First-principles data

At the WC level, cubic boron monoarsenide ([001] axis strained uniaxially by -1%) shows a mean atomic volume of 14 Å^3/atom. In the lab, unstrained BAs (F-43m) shows a volume of 13.63 Å³/atom (diffraction). At the EAM (force field) level, PdPtAuCu₂ in Cm, monoclinic shows a mean atomic volume of 14 Å^3/atom. According to AM05, iron tetraboride (FeB₄) in Immm, orthorhombic has a mean atomic volume of 7 Å^3/atom. In the lab, FeB4 (Pnnm) shows a volume of 7.28 Å³/atom (diffraction). At the HSE06 level, CaCdCu₄O₆ in Pmm2, orthorhombic (ε_biax = +3% in the (100) plane) shows a mean atomic volume of 13 Å^3/atom. At the r²SCAN+D4 level, Ba₂SrCaBi₂Br₂ in R3m, rhombohedral shows a mean atomic volume of 41 Å^3/atom. At the PBEsol level, Ir₅Co in P4/mmm, tetragonal shows a mean atomic volume of 13 Å^3/atom. At the PBEsol level, Sc₆CoNi₃Zn₂ in I4mm, tetragonal (ε_biax = -0.8% in the (001) plane) shows a mean atomic volume of 16 Å^3/atom. According to r2SCAN, Nb3Si5As in C2 has a mean atomic volume of 15 Å^3/atom. At the r2SCAN level, ordered InP₀.₈₇₅As₀.₁₂₅ in F4̄3m, cubic shows a mean atomic volume of 26 Å^3/atom. At the optB88-vdW level, Ca₂Au₂AsP in P3m1, trigonal shows a mean atomic volume of 22 Å^3/atom. At the PBEsol level, Rb3Cr3Te5S in Cm shows a mean atomic volume of 28 Å^3/atom. At the SG4 level, aluminum monophosphide (AlP) in P4₂/mnm, tetragonal (ε_biax = -1.5% in the (100) plane) shows a mean atomic volume of 21 Å^3/atom. At the HSE06 level, Sn₃Ge₂C in I4̄m2, tetragonal ([001] axis strained uniaxially by -1%) shows a mean atomic volume of 24 Å^3/atom. According to PET-MAD-S 1.6 (machine-learned potential), ZnIn₃PSe₄ in P1, triclinic has a mean atomic volume of 27 Å^3/atom. At the PBEsol level, RbCdSbBr₂Cl₄ in C2, monoclinic shows a mean atomic volume of 34 Å^3/atom. According to r²SCAN-L, TiCu2Al in Fm-3m (-1% biaxial strain in the (110) plane) has a mean atomic volume of 13 Å^3/atom. In experiments on unstrained TiCu2Al (Fm-3m), the volume is 13.66 Å³/atom (diffraction). According to rigid-ion Morse (force field), α-quartz germanium(IV) oxide in P3₁21, trigonal ([11̄00] axis strained uniaxially by -0.8%) has a mean atomic volume of 16 Å^3/atom. In the lab, unstrained GeO2 (P3221) shows a volume of 13.53 Å³/atom (diffraction). At the HSE06 level, CsK₂LaI₆ in R3, rhombohedral shows a mean atomic volume of 54 Å^3/atom. At the PBEsol level, LuSc₂S₃ in P3̄m1, trigonal shows a mean atomic volume of 18 Å^3/atom. At the MACE-MPA-0 (machine-learned potential) level, dicobalt boride (Co₂B) in I4/mcm, tetragonal shows a mean atomic volume of 9 Å^3/atom. Experimentally, it has a volume of 8.85 Å³/atom (diffraction). According to HSE06, CaAu2GaAl in I-4m2 has a mean atomic volume of 21 Å^3/atom. According to SevenNet-l3i5 (machine-learned potential), CsLi₂F₃ in I4/mmm, tetragonal has a mean atomic volume of 14 Å^3/atom. According to rev-vdW-DF2, SiP in P-3m1 has a mean atomic volume of 20 Å^3/atom. Measurements on SiP (Cmc21) find a volume of 20.64 Å³/atom (293 K, diffraction). At the HISS level, Rh3Cu6InSn2 in C2/m shows a mean atomic volume of 14 Å^3/atom. According to HISS, distrontium stannate (Sr₂SnO₄) in Pbam, orthorhombic has a mean atomic volume of 15 Å^3/atom. According to PET-MAD-S 1.6 (machine-learned potential), KNaCaSn in F4̄3m, cubic has a mean atomic volume of 30 Å^3/atom. At the r²SCAN+D4 level, In5As3S2O in Pmm2 shows a mean atomic volume of 28 Å^3/atom. According to r2SCAN, TaTi₂C in P6₃/mmc, hexagonal has a mean atomic volume of 14 Å^3/atom. According to HSE06, MoSiGe in P3₂12, trigonal has a mean atomic volume of 14 Å^3/atom. At the r²SCAN+D3(BJ) level, ordered V₅In₀.₅Ga₀.₅ in C2/m, monoclinic shows a mean atomic volume of 14 Å^3/atom. According to r2SCAN, Mg3BN3 in P4/mmm (+0.8% biaxial strain in the (001) plane) has a mean atomic volume of 11 Å^3/atom. In experiments on unstrained Mg3BN3 (P63/mmc), the volume is 12.46 Å³/atom (diffraction). According to AM05, NiPtCu₈ in P2/m, monoclinic has a mean atomic volume of 12 Å^3/atom.